DFT results

monoclinic TiGeSiO₆ (P2) / DFT-r2SCAN / lattice parameter a 5.275 Å / b-axis length 5.931 Å / lattice constant c 5.422 Å / density 2.714 g/cm3 / average nearest-neighbor distance ⟨dNN⟩ 1.676 Å / conventional unit-cell parameter β 118.1 °
monoclinic W₂MoCrN₄ (Cm), -1.5% biaxial strain in the (100) plane / DFT-PBE (remark: doubtful) / lattice parameter a 12.31 Å / b-axis length 2.789 Å / lattice constant c 4.836 Å / density 12.43 g/cm3 / average nearest-neighbor distance ⟨dNN⟩ 2.106 Å / shortest center-to-vertex distance in the Cr coordination polyhedron 2.080 Å
FeSe (P4/nmm) / rev-vdW-DF2 (remark: doubtful) / lattice parameter a 3.643 Å / lattice constant c 5.472 Å / density 6.166 g/cm3 / average nearest-neighbor distance ⟨dNN⟩ 2.300 Å / shortest center-to-vertex distance in the Se coordination polyhedron 2.300 Å / maximum distance from Se to its first-shell neighbors 2.300 Å [measured: a = 3.773, c = 5.529 Å (tetragonal, LiOH type, Fe-rich, 43.8 at.% Se), density 6.78 g/cm³]
CuBiOTe (P4/nmm), -3% uniaxial strain along [001] / DFT-PBE / lattice parameter a 4.095 Å / lattice constant c 9.450 Å / density 8.720 g/cm3 / average nearest-neighbor distance ⟨dNN⟩ 2.518 Å / shortest center-to-vertex distance in the Bi coordination polyhedron 2.376 Å / maximum distance from Bi to its first-shell neighbors 2.376 Å [measured: unstrained CuBiOTe (P4/nmm): a = 4.035, c = 9.516 Å (polycrystal, X-ray diffraction)]
triclinic Sr₂IrCoO₆ (P1̄) / PBE+U / lattice parameter a 5.647 Å / b-axis length 5.675 Å / lattice constant c 7.916 Å
orthorhombic TaSb₂VO₁₀ (Amm2), +0.75% biaxial strain in the (010) plane / DFT-PBEsol / lattice parameter a 6.988 Å / b-axis length 6.881 Å / lattice constant c 9.384 Å / density 4.677 g/cm3 / average nearest-neighbor distance ⟨dNN⟩ 1.844 Å / shortest center-to-vertex distance in the Sb coordination polyhedron 1.890 Å
monoclinic In₆Se₇ (P2₁/m) / DFT-PBEsol / lattice parameter a 9.401 Å / b-axis length 4.067 Å / lattice constant c 17.50 Å / density 6.270 g/cm3 / average nearest-neighbor distance ⟨dNN⟩ 2.719 Å / conventional unit-cell parameter β 100.6 ° [measured: a = 9.433 Å (on the paper's own axes)]
MgZn2Se3 (Imm2), +3% uniaxial strain along [001] / DFT-r2SCAN / lattice parameter a 4.020 Å / b-axis length 12.07 Å / lattice constant c 5.942 Å / density 4.515 g/cm3 / average nearest-neighbor distance ⟨dNN⟩ 2.478 Å / shortest center-to-vertex distance in the Se coordination polyhedron 2.460 Å